DFT results

intermetallic Fe2Co3Ni3 [No. 69] by DFT-r2SCAN -> average volume per atom 10.9 Å3/atom
MgHfSi [P63/mmc] by MACE-MPA-0 (machine-learned potential) -> average volume per atom 17.5 Å3/atom
ordered Sc0.75In0.25N [No. 12], biaxial ε∥ = -1%, (001) plane by SevenNet-0 (machine-learned potential) -> average volume per atom 11.7 Å3/atom
Ni3Zn3Sn2 [Pmm2], +2% uniaxial strain along [001] by MACE-MPA-0 (machine-learned potential) -> average volume per atom 15.0 Å3/atom
CoGePt3Si3 [No. 6], biaxial ε∥ = +1%, (010) plane by SevenNet-0 (machine-learned potential) -> average volume per atom 14.8 Å3/atom
bcc caesium, biaxial ε∥ = +1.5%, (111) plane by DFT-PBE -> average volume per atom 118.5 Å3/atom [experiment: unstrained Cs (Im-3m): volume = 110.45 Å³/atom (5 K, diffraction)]
zirconium aluminum nitride Zr3AlN [No. 63], biaxial ε∥ = -0.5%, (001) plane by SevenNet-0 (machine-learned potential) -> average volume per atom 17.6 Å3/atom
C2N3Nb5 [No. 166], pressurized to 2 GPa by DFT-PBEsol -> average volume per atom 10.7 Å3/atom